C2H3ClOS (Pnma): theory against experiment

Volume. Calculations give 13.46 Å³/atom with r²SCAN+rVV10. Experiment gives 14.42 Å³/atom (150 K, diffraction).